Computed values

## NiPS$_3$ (nickel thiophosphate) (C2/m, #12), -1% biaxial strain in the (001) plane
r²SCAN+rVV10 results
cell length a: 5.741 Å
lattice constant b: 9.946 Å
unit cell dimension c: 6.639 Å
ρ: 3.401 g/cc
mean nearest-neighbour distance: 2.105 Å
distance from phosphorus to the closest atom in its first coordination shell: 2.023 Å
measured: NiPS3 (C2/m): a = 5.808, b = 10.095, c = 6.63 Å (powder X-ray diffraction, on the paper's own axes)